{"formula": "ZnO", "sg": "F-43m", "xc": "PBEsol on HSE06 bands + spin-orbit coupling", "μn (directional avg., T = 300 K) [cm²/(V s)]": 314.1, "lab value": "ZnO (adamantine, P63mc): electron mobility 200 cm²/(V s) (300 K, Hall mobility)"}
{"formula": "Ag1 Cu1 Sn2", "sg": "No. 164", "xc": "MACE-MPA-0 (machine-learned potential)", "frequency of the lowest Γ-point optical mode (negative values denote imaginary frequencies) [cm-1]": 77.69}
{"formula": "beta-Li₃Sb", "xc": "PBEsol", "arithmetic mean of the Voigt and Reuss shear moduli [GPa]": 27.71, "VRH Young's modulus [GPa]": 65.29, "elastic tensor component C11 [GPa]": 48.55, "elastic tensor component C12 [GPa]": 26.42, "elastic tensor component C44 [GPa]": 50.32}
{"formula": "Li2O", "sg": "Fm-3m", "case": "at 8 GPa", "xc": "LDA", "V/N [Å³ per atom]": 7.0, "lab value": "Li2O (Fm-3m) at ambient pressure: volume 8.18 Å³/atom (diffraction)"}
{"formula": "TaMoW2", "sg": "P4/mmm", "xc": "PBE", "N(E) within ~0.2 eV of EF [states/eV per atom]": 0.386}
{"formula": "rock-salt LiCl", "xc": "PBE", "arithmetic mean of the Voigt and Reuss shear moduli [GPa]": 20.41, "VRH Young's modulus [GPa]": 50.52, "elastic tensor component C11 [GPa]": 52.34, "elastic tensor component C12 [GPa]": 22.03, "elastic tensor component C44 [GPa]": 24.90, "Poisson's ratio from the Hill-averaged bulk and shear moduli": 0.238, "lab value": "shear modulus 20.04 GPa (rock salt, 300 K, Hill average of measured single-crystal constants, ultrasonic pulse), Young's modulus 47.97 GPa (NaCl structure, polycrystal, 298 K, Voigt-Reuss-Hill average of single-crystal constants, from single-crystal elastic constants), C11 49.27 GPa (B1, single crystal, 298 K, adiabatic), C12 23.1 GPa (single crystal, 300 K), C44 24.6 GPa (NaCl structure, single crystal, 298 K, adiabatic, ultrasonic), Poisson's ratio 0.244 (single crystal, 300 K)"}
{"formula": "body-centered cubic V", "case": "(001) in-plane biaxial strain of +0.5%", "xc": "r2SCAN", "product of resistivity and electron mean free path in the ab plane [10⁻¹⁶ Ω m²]": 3.578, "c-axis resistivity scaling figure of merit (ρ0λ) [10⁻¹⁶ Ω m²]": 3.524, "total energy per atom referenced to zero strain [meV atom⁻¹]": 0.476, "average in-plane stress (tensile positive) [GPa]": 1.240}
{"formula": "CsCl-type CsBr", "sg": "No. 221", "case": "at p = 2 GPa", "xc": "r²SCAN+D3(BJ)", "computed direct band gap [eV]": 5.254, "lab value": "CsBr (Pm-3m) at ambient pressure: band gap 7.3 eV"}
{"formula": "ordered CdS₀.₅Te₀.₅", "sg": "No. 115", "case": "+1.5% equibiaxial strain in (001), other strain components zero", "xc": "HSE06@PBE", "computed direct band gap [eV]": 1.204}
{"formula": "AgCuAl", "sg": "P3m1", "case": "on the lattice of PtCuAl", "xc": "PBEsol", "resistivity ρ at 300 K [μΩ-cm]": 6.5}
{"formula": "rock-salt NaCl", "sg": "No. 225", "xc": "GW (G0W0@PBE)", "computed band gap Eg [eV]": 8.12, "lab value": "band gap 8.5 eV"}
{"formula": "Al3 Cu1", "sg": "No. 139", "xc": "PET-OMAD-S (machine-learned potential)", "ΔEf [eV atom⁻¹]": -0.03}
{"formula": "C1 Ti1", "sg": "No. 225", "case": "cell parameters taken from ZrC", "xc": "r2SCAN", "N(E) within ~0.2 eV of EF [states/eV per atom]": 0.150, "average Fermi velocity [10⁵ m/s]": 6.132}
{"formula": "Ba-I", "case": "at p = 3 GPa", "xc": "LDA", "elastic tensor component C44 [GPa]": 15.44, "Poisson's ratio from the Hill-averaged bulk and shear moduli": 0.285, "lab value": "Ba (Im-3m) at ambient pressure: C44 9.5 GPa (300 K, inelastic neutron scattering); Ba (bcc (A2), Im-3m) at ambient pressure: Poisson's ratio 0.276"}
{"formula": "Cr3Si-type V₃As", "xc": "LDA", "V/N [Å³ per atom]": 12.5}
{"formula": "Al1 As3 In2", "sg": "No. 44", "xc": "LDA", "computed band gap Eg [eV]": 0.29}
{"formula": "calcite-type AlBO₃", "xc": "LDA", "V/N [Å³ per atom]": 7.7, "lab value": "volume 7.91 Å³/atom (diffraction)"}
{"formula": "ordered Ga₀.₂₅Al₀.₇₅As", "sg": "No. 115", "xc": "PBEsol", "aggregate shear-wave velocity VS [km s⁻¹]": 3.139, "Debye temperature ΘD from the average sound velocity [K]": 366.1}
{"formula": "Mo1 Nb1", "sg": "No. 221", "xc": "PBEsol+SOC", "N(E) within ~0.2 eV of EF [states/eV per atom]": 0.567}
{"formula": "Te1 Zn1", "sg": "No. 216", "xc": "PBEsol", "length of lattice vector a [Å]": 6.069, "crystal density [g/cm³]": 5.736, "mean nearest-neighbor separation [Å]": 2.628, "distance from tellurium to the closest atom in its first coordination shell [Å]": 2.628, "longest center-to-vertex distance in the Te coordination polyhedron [Å]": 2.628, "lab value": "a = 6.102 Å (sphalerite, 298 K), density 5.72 g/cm³ (zincblende, 300 K)"}
{"formula": "LaY3S4", "sg": "Pm-3m", "xc": "PET-OMAD-S (machine-learned potential)", "arithmetic mean of the Voigt and Reuss shear moduli [GPa]": 35.37, "VRH Young's modulus [GPa]": 94.16, "highest phonon frequency at q = 0 for the cell used in the calculation [cm-1]": 316.9, "formation energy referenced to the Fm3̄m phases of LaS and YS [meV atom⁻¹]": 36.22, "Poisson's ratio from the Hill-averaged bulk and shear moduli": 0.331, "polycrystalline longitudinal elastic wave velocity vl [km s⁻¹]": 5.210}
{"formula": "Al1 As2 B1", "sg": "No. 115", "case": "(001) in-plane biaxial strain of -1%", "xc": "r2SCAN", "harmonic mean of the directional hole effective masses [mₑ]": 0.233, "total energy per atom referenced to zero strain [meV atom⁻¹]": 2.233, "average in-plane stress (tensile positive) [GPa]": -1.896}
{"formula": "Al1 As1 B1 N1", "sg": "No. 160", "xc": "PBE+rVV10L", "V/N [Å³ per atom]": 12.6}
{"formula": "tetragonal PdO", "sg": "P42/mmc", "case": "at 5 GPa", "xc": "PBE", "remark": "without LO-TO splitting", "top zone-centre optical mode [cm-1]": 583, "lab value": "PdO (P42/mmc) at ambient pressure: highest zone-centre phonon 651 cm⁻¹ (single crystal, polarized Raman scattering)"}